Within r2SCAN, Li2NbTaO6 (space group R-3) is found to have a computed minimum vertical band gap of 3.388 eV.
Within r2SCAN, Hf2WVO8 (space group Cmmm) (-1% biaxial strain in the (100) plane) is found to have an a-axis length of 6.734 Å, a lattice constant b of 6.696 Å, a unit-cell edge length c of 6.218 Å, a D_calc of 8.527 g/cm^3, a mean distance to the closest neighbouring atom of 1.971 Å and a minimum first-shell distance around Hf of 2.020 Å.
MgZnTe2 (space group Cm) was studied in PBEsol, where its computed band gap equals 1.53 eV.
Within PET-OMAD-S+D3(BJ) (machine-learned potential), Cd7S4Se3 (space group R3m) is found to have an elastic constant C44 of 12.20 GPa, a VRH Poisson's ratio of 0.390, a polycrystalline longitudinal elastic wave velocity vl of 3.863 km/s, a transverse sound velocity vt of the polycrystalline aggregate of 1.643 km/s and a Debye characteristic temperature from elastic data of 188.1 K.
FeCoB (space group Ima2) (+1.5% biaxial strain in the (001) plane) was studied in LDA, where its total magnetic moment per atom equals 0.90 μ_B/atom.
Within PBEsol, MgZnSe2 (space group R-3m) (+2% uniaxial strain along [0001], other dimensions held) is found to have a lowest zone-centre optic mode frequency (negative when imaginary) of 47.33 cm⁻¹.
Within PBE, 3C-SiC (space group F-43m) (-2% biaxial strain in the (001) plane) is found to have a volume per atom of 10.2 A^3/atom. In the lab, unstrained SiC (F-43m) shows a volume of 10.35 Å³/atom (diffraction).
YScAl2O6 (space group P-3m1) was studied in PBEsol, where its volume per atom equals 11.0 A^3/atom.
CrWCN (space group R3m) was studied in SevenNet-0 (machine-learned potential), where its volume per atom equals 9.8 A^3/atom.
ScY2AlO6 (space group R3) (on the lattice of ScIn2AlO6) was studied in B3LYP, where its computed minimum vertical band gap equals 6.906 eV.
Within MACE-MPA-0 (machine-learned potential), wurtzite boron nitride is found to have a volume per atom of 5.9 A^3/atom. Experiment gives BN (F-43m) a volume of 5.91 Å³/atom (diffraction).
Within PW91, NbMoN2 (space group P-3m1) (remark: doubtful: it includes the strain energy of another functional's geometry) is found to have an E_form of -0.75 eV/atom.
MgCd2Se3 (space group P21) (-1% uniaxial strain along [010]) was studied in mBJ, where its direction-averaged hole mass mh (harmonic mean) equals 0.563 m₀.
Within r2SCAN, Ti3Ir3GeSi2 (space group P-6) (remark: doubtful: it includes the strain energy of another functional's geometry) is found to have an E_form of -0.97 eV/atom.
LaNiGa2 (space group Cmmm) (+3.6% uniaxial strain along [010]) was studied in PBE, where its volume per atom equals 20.4 A^3/atom.
Within LDA+U, TaSbO5 (space group I4mm) is found to have an effective mass of electrons of 0.89 m₀.
Within r2SCAN, KBiHf2O6 (space group Fm-3m) (remark: doubtful) is found to have an effective mass of electrons of 0.28 m₀.
Within r2SCAN+rVV10, CsKAgSbCl6 (space group F-43m) is found to have a computed minimum vertical band gap of 2.644 eV.
GeSi6C6Sn (space group R3m) (-2% uniaxial strain along [11-20]) was studied in PBE, where its mean transverse strain ε_trans equals 0.371 %.
Ni2InSb (space group Pmma) (-1% uniaxial strain along [001]) was studied in PBE, where its longest Ni–neighbour distance in the first coordination sphere equals 2.647 Å and its mean transverse strain ε_trans equals 0.346 %.
Within LDA, CdZnO2 (space group P3m1) (+2.25% biaxial strain in the (0001) plane) (remark: doubtful: the gap is so narrow that the bands may be crossed or inverted) is found to have a computed minimum vertical band gap of 0.030 eV.
Within SCAN, cubic perovskite strontium zirconium trioxide is found to have a lowest zone-centre optic mode frequency (negative when imaginary) of -70.66 cm⁻¹.
Within r2SCAN, a sheet of TiBr2 is found to have a mean distance to the closest neighbouring atom of 2.599 Å, a thickness between the outermost atoms of 3.789 Å, an a-axis length of 3.428 Å, a lattice constant b of 6.202 Å and an average distance from the Ti site to its 10 nearest neighbors of 2.857 Å.
Within PBEsol, BaSrHfPbO6 (space group P42/mmc) is found to have a compression modulus of 146 GPa.